| formula | symmetry | case | functional | remark | volume [Å³/atom] | experiment |
|---|---|---|---|---|---|---|
| ordered NaI0.75Br0.25 | #221 | - | TPSS | - | 33.1 | - |
| rocksalt strontium monoselenide | #225 | ε_[001] = +1.5%, uniaxial | DFT (PBEsol) | - | 30.1 | unstrained SrSe (Fm-3m): volume = 30.23 Å³/atom (diffraction) |
| zincblende Si0.5Ge0.5 | #216 | -1.5% biaxial strain parallel to (001) | DFT (PBE) | - | 21.7 | - |
| 6H-carborundum | #186 | ε_[0001] = +3%, uniaxial | Tersoff (force field) | - | 10.3 | unstrained SiC (6-layer polytype, P63mc): volume = 10.36 Å³/atom (diffraction) |
| ordered AlAs0.5Sb0.5 | #115 | -1% biaxial strain parallel to (001) | DFT (PBE) | - | 26.9 | - |
| face-centered cubic elemental potassium | - | - | DFT (LDA) | - | 62.7 | K (Im-3m): volume = 71.77 Å³/atom (66 K, diffraction) |
| antifluorite dilithium sulfide | #225 | - | DFT (LDA) | - | 14.4 | volume = 15.62 Å³/atom (diffraction) |
| Ni3 O1 | #182 | - | DFT (PBE) | doubtful | 10.6 | - |
| In1 N4 Zr3 | #221 | - | PET-OMAD-S (machine-learned potential) | - | 12.1 | - |
| ordered ZnS0.5Se0.5 | #156 | -0.5% biaxial strain parallel to (0001) | PBE+D3(BJ) | - | 20.8 | - |
| gamma-molybdenum monocarbide | #187 | ε_[11-20] = -1.5%, uniaxial | DFT (PBE) | - | 10.3 | - |
| alpha-zirconium | #194 | - | DFT (PBEsol) | - | 22.5 | volume = 23.28 Å³/atom (diffraction) |
| Al2 As1 Ga1 P2 | #156 | - | PET-MAD-S 1.6 (machine-learned potential) | - | 21.2 | - |
| Cu3TaTe4 | P-43m | - | DFT (LDA) | - | 24.1 | - |
| Ge1 O8 Pb3 | #71 | - | DFT (PBEsol) | - | 13.0 | - |
| zinc-blende AlP | F-43m | -1.5% biaxial strain in the (001) plane | PET-MAD-S 1.6 (machine-learned potential) | - | 20.2 | - |
| Al | Fm-3m | - | DFT (r2SCAN) | - | 15.9 | volume = 16.41 Å³/atom (diffraction) |
| lanthanum sulfobromide (LaSBr) | #129 | - | DFT (PBEsol) | - | 25.0 | - |
| germanium disulphide-II | - | - | PET-OMat-S (machine-learned potential) | - | 25.6 | volume = 22.88 Å³/atom (diffraction) |
| Cd1 Ge1 Sr1 | #187 | - | DFT (PBE) | - | 28.5 | - |
| zincblende cadmium(II) telluride | #216 | +3% biaxial strain parallel to (001) | DFT (PBE) | - | 37.0 | unstrained CdTe (F-43m): volume = 34.01 Å³/atom (diffraction) |
| C2 Sc1 | #191 | - | revPBE | - | 8.5 | - |
| TiNiGe half-Heusler | - | - | PET-OMat-S (machine-learned potential) | - | 15.1 | - |
| δ-titanium(III) nitride | - | - | DFT (PBEsol) | - | 9.3 | volume = 9.51 Å³/atom (diffraction) |